First-principles data

TiNb2TaC4 [P2/m, monoclinic], +4.5% uniaxial deformation along [100] by DFT (r2SCAN) → unit cell dimension a 5.684 angstrom, cell length b 3.118 angstrom, lattice parameter c 5.416 angstrom, density 8.536 g/cm3, mean distance to the closest neighbouring atom 2.218 angstrom, shortest center-to-vertex distance in the Nb coordination polyhedron 2.231 angstrom
Fe9PtNi2 [P4/mmm, tetragonal], pressure: 15 GPa by DFT-PBEsol → unit cell dimension a 3.813 angstrom, lattice parameter c 8.929 angstrom, density 10.43 g/cm3, mean distance to the closest neighbouring atom 2.393 angstrom, shortest center-to-vertex distance in the Fe coordination polyhedron 2.357 angstrom, largest Fe–ligand distance in the first coordination shell 3.036 angstrom
3R-MoS2 [R3m, rhombohedral], +2% uniaxial deformation along [0001] by PBE+D3(BJ) → unit cell dimension a 3.149 angstrom, lattice parameter c 18.32 angstrom, density 5.069 g/cm3, mean distance to the closest neighbouring atom 2.400 angstrom, shortest center-to-vertex distance in the S coordination polyhedron 2.400 angstrom, largest S–ligand distance in the first coordination shell 2.400 angstrom; vs measured: unstrained MoS2 (3R, R3m): a = 3.16, c = 18.33 Å, density 5.0098 g/cm³ (single crystal)
Sr6Ru2ZnO12 [C2/m, monoclinic] by DFT-PBE → unit cell dimension a 16.67 angstrom, cell length b 5.552 angstrom, lattice parameter c 6.978 angstrom, density 5.521 g/cm3, mean distance to the closest neighbouring atom 2.122 angstrom, angle β between the conventional lattice vectors a and c 113.5 deg
MgCu2S2Se [P3m1, trigonal], pressure: 2 GPa by DFT-PBE → unit cell dimension a 3.822 angstrom, lattice parameter c 9.475 angstrom, density 4.080 g/cm3, mean distance to the closest neighbouring atom 2.297 angstrom, mean bond length between the Cu site and its 4 nearest neighbours 2.314 angstrom
Mg2ZnO3 [P-6m2, hexagonal], under biaxial strain of -0.5% in the (0001) plane by DFT (r2SCAN) → unit cell dimension a 3.458 angstrom, lattice parameter c 12.77 angstrom, density 4.069 g/cm3, mean distance to the closest neighbouring atom 1.997 angstrom, shortest center-to-vertex distance in the Mg coordination polyhedron 1.997 angstrom, largest Mg–ligand distance in the first coordination shell 2.143 angstrom
MoPdGe [P-62m, hexagonal] by DFT-PBE → unit cell dimension a 6.391 angstrom, lattice parameter c 3.933 angstrom, density 9.847 g/cm3, mean distance to the closest neighbouring atom 2.513 angstrom, shortest center-to-vertex distance in the Ge coordination polyhedron 2.422 angstrom, largest Ge–ligand distance in the first coordination shell 2.652 angstrom
MgZnO2 [P3m1, trigonal], +2% uniaxial deformation along [0001] by DFT-PBEsol → unit cell dimension a 3.242 angstrom, lattice parameter c 15.71 angstrom, density 4.240 g/cm3, mean distance to the closest neighbouring atom 1.974 angstrom, shortest center-to-vertex distance in the O coordination polyhedron 1.963 angstrom, largest O–ligand distance in the first coordination shell 1.995 angstrom
Ti2HfMoC4 [P2/m, monoclinic], +1.2% uniaxial deformation along [001] by DFT-PBE → unit cell dimension a 5.389 angstrom, cell length b 3.115 angstrom, lattice parameter c 5.481 angstrom, density 8.005 g/cm3, mean distance to the closest neighbouring atom 2.193 angstrom, shortest center-to-vertex distance in the Mo coordination polyhedron 2.209 angstrom
rhombohedral BiFeO3 [R3c, rhombohedral], pressure: 15 GPa by DFT-PBE → unit cell dimension a 5.500 angstrom, lattice parameter c 13.10 angstrom, density 9.083 g/cm3, mean distance to the closest neighbouring atom 2.010 angstrom, shortest center-to-vertex distance in the O coordination polyhedron 1.929 angstrom, largest O–ligand distance in the first coordination shell 2.368 angstrom; vs measured: BiFeO3 (R3c) at ambient pressure: density 8.4 g/cm³; BiFeO3 (rhombohedrally distorted perovskite, R3c) at ambient pressure: a = 3.965 Å (300 K)
Sc4In2AlN7 [R3m, rhombohedral], -0.75% uniaxial deformation along [0001] by DFT-PBE → unit cell dimension a 3.208 angstrom, lattice parameter c 54.11 angstrom, density 5.522 g/cm3, mean distance to the closest neighbouring atom 2.233 angstrom, shortest center-to-vertex distance in the Al coordination polyhedron 2.148 angstrom, largest Al–ligand distance in the first coordination shell 2.166 angstrom
AuCu3-type ScGa3 by DFT-PBE → unit cell dimension a 4.124 angstrom, density 6.016 g/cm3, mean distance to the closest neighbouring atom 2.916 angstrom; vs measured: a = 4.095 Å (diffraction)
Sc3AlN4 [P4/mmm, tetragonal], -2.4% uniaxial deformation along [110] by DFT-PBEsol → unit cell dimension a 3.082 angstrom, lattice parameter c 8.769 angstrom, density 4.345 g/cm3, mean distance to the closest neighbouring atom 2.116 angstrom, shortest center-to-vertex distance in the Sc coordination polyhedron 2.121 angstrom, largest Sc–ligand distance in the first coordination shell 2.293 angstrom
Sb [Pm-3m] by DFT-PBEsol → unit cell dimension a 3.063 angstrom, density 7.038 g/cm3, mean distance to the closest neighbouring atom 3.063 angstrom; vs measured: a = 3.16 Å (diffraction); Sb (α (rhombohedral), R-3m): density 6.697 g/cm³ (299 K)
LaGa2BO6 [R32, rhombohedral] by DFT-PBE → unit cell dimension a 5.155 angstrom, lattice parameter c 14.56 angstrom, density 5.726 g/cm3, mean distance to the closest neighbouring atom 1.755 angstrom
Pb2MgSSe2 [Immm, orthorhombic], under biaxial strain of +3% in the (010) plane by DFT-PBEsol → unit cell dimension a 4.177 angstrom, cell length b 5.923 angstrom, lattice parameter c 12.81 angstrom, density 6.590 g/cm3, mean distance to the closest neighbouring atom 2.864 angstrom, shortest center-to-vertex distance in the Se coordination polyhedron 2.800 angstrom
SnGeO4 [Cmmm], -2% biaxial strain in the (001) plane by DFT-PBEsol → unit cell dimension a 6.321 angstrom, cell length b 6.431 angstrom, lattice parameter c 3.107 angstrom, density 6.715 g/cm3, mean distance to the closest neighbouring atom 1.912 angstrom, shortest center-to-vertex distance in the Sn coordination polyhedron 2.036 angstrom
Ga3P2As [I-4m2, tetragonal] by DFT-PBEsol → unit cell dimension a 3.900 angstrom, lattice parameter c 16.51 angstrom, density 4.577 g/cm3, mean distance to the closest neighbouring atom 2.377 angstrom
Mo5Cr2 [Fmmm, orthorhombic], under biaxial strain of +2% in the (001) plane by DFT-PBEsol → unit cell dimension a 3.134 angstrom, cell length b 4.437 angstrom, lattice parameter c 29.29 angstrom, density 9.520 g/cm3, mean distance to the closest neighbouring atom 2.588 angstrom, shortest center-to-vertex distance in the Cr coordination polyhedron 2.538 angstrom
HfSeTe [P3m1, trigonal], pressure: 2 GPa by PBE+D3(BJ) → unit cell dimension a 3.742 angstrom, lattice parameter c 6.213 angstrom, density 8.485 g/cm3, mean distance to the closest neighbouring atom 2.719 angstrom, mean bond length between the Hf site and its 6 nearest neighbours 2.755 angstrom
SnWS2Se2 [P2/m, monoclinic], pressure: 1 GPa by rev-vdW-DF2 → unit cell dimension a 5.603 angstrom, cell length b 3.467 angstrom, lattice parameter c 6.770 angstrom, density 6.637 g/cm3, mean distance to the closest neighbouring atom 2.504 angstrom, shortest center-to-vertex distance in the S coordination polyhedron 2.442 angstrom
BiSbSeTe2 [R3m, rhombohedral], under biaxial strain of -0.75% in the (0001) plane by PBE+D3(BJ) → unit cell dimension a 4.210 angstrom, lattice parameter c 29.77 angstrom, density 7.249 g/cm3, mean distance to the closest neighbouring atom 3.010 angstrom, shortest center-to-vertex distance in the Bi coordination polyhedron 3.038 angstrom, largest Bi–ligand distance in the first coordination shell 3.065 angstrom
Sn2GeSiO8 [Cmm2], -3.6% biaxial strain in the (010) plane by DFT-PBEsol → unit cell dimension a 6.177 angstrom, cell length b 6.515 angstrom, lattice parameter c 5.810 angstrom, density 6.621 g/cm3, mean distance to the closest neighbouring atom 1.836 angstrom, shortest center-to-vertex distance in the Si coordination polyhedron 1.737 angstrom
LiAlO2 [P41212] by DFT-PBEsol → unit cell dimension a 5.173 angstrom, lattice parameter c 6.265 angstrom, density 2.611 g/cm3, mean distance to the closest neighbouring atom 1.807 angstrom, shortest center-to-vertex distance in the Al coordination polyhedron 1.762 angstrom, largest Al–ligand distance in the first coordination shell 1.775 angstrom; vs measured: a = 5.169, c = 6.267 Å (γ), density 2.61 g/cm³ (γ, theoretical (X-ray) density, from crystallographic data)
WMoP2I2 [Pmc21, orthorhombic], +2% uniaxial deformation along [001] by r2SCAN+D3(BJ) → unit cell dimension a 3.415 angstrom, cell length b 12.62 angstrom, lattice parameter c 6.305 angstrom, density 7.281 g/cm3, mean distance to the closest neighbouring atom 2.525 angstrom, shortest center-to-vertex distance in the W coordination polyhedron 2.424 angstrom
CeOS [F-43m, cubic] by DFT-PBE → unit cell dimension a 6.110 angstrom, density 5.479 g/cm3, mean distance to the closest neighbouring atom 2.646 angstrom
SnZnO2 [Pm, monoclinic], pressure: 16 GPa by r2SCAN+D3(BJ) → unit cell dimension a 4.513 angstrom, cell length b 3.097 angstrom, lattice parameter c 10.66 angstrom, density 7.265 g/cm3, mean distance to the closest neighbouring atom 2.017 angstrom, shortest center-to-vertex distance in the Zn coordination polyhedron 1.966 angstrom
Sc3SnB [Pm-3m], at 6 GPa by DFT (r2SCAN) → unit cell dimension a 4.560 angstrom, density 4.630 g/cm3, mean distance to the closest neighbouring atom 2.469 angstrom, mean bond length between the Sn site and its 12 nearest neighbours 3.224 angstrom; vs measured: Sc3SnB (Pm-3m) at ambient pressure: a = 4.571 Å (diffraction)
CsK3 [Fm-3m] by DFT-PBE (remark: doubtful) → unit cell dimension a 10.89 angstrom, mean distance to the closest neighbouring atom 4.717 angstrom
Cd2AsCl [P3m1, trigonal] by DFT-PBE → unit cell dimension a 4.492 angstrom, lattice parameter c 7.044 angstrom, density 4.522 g/cm3, mean distance to the closest neighbouring atom 2.643 angstrom, shortest center-to-vertex distance in the As coordination polyhedron 2.568 angstrom, largest As–ligand distance in the first coordination shell 2.604 angstrom
HfMoTiN3 [Imm2, orthorhombic], under biaxial strain of +2% in the (001) plane by DFT-PBE → unit cell dimension a 3.143 angstrom, cell length b 4.457 angstrom, lattice parameter c 9.238 angstrom, density 9.349 g/cm3, mean distance to the closest neighbouring atom 2.167 angstrom, shortest center-to-vertex distance in the Mo coordination polyhedron 2.178 angstrom
Zr2CN [P4/mmm, tetragonal], +1.5% uniaxial deformation along [001] by DFT-PBEsol → unit cell dimension a 3.255 angstrom, lattice parameter c 4.680 angstrom, density 6.980 g/cm3, mean distance to the closest neighbouring atom 2.302 angstrom, shortest center-to-vertex distance in the C coordination polyhedron 2.302 angstrom, largest C–ligand distance in the first coordination shell 2.340 angstrom